Task: estimate the DFT (r2SCAN) result for dolomite-type CaSnB$_{2}$O$_{6}$.
Answer: average volume per atom 11.0 Å3/atom
Experimentally, it has a volume of 10.96 Å³/atom (diffraction).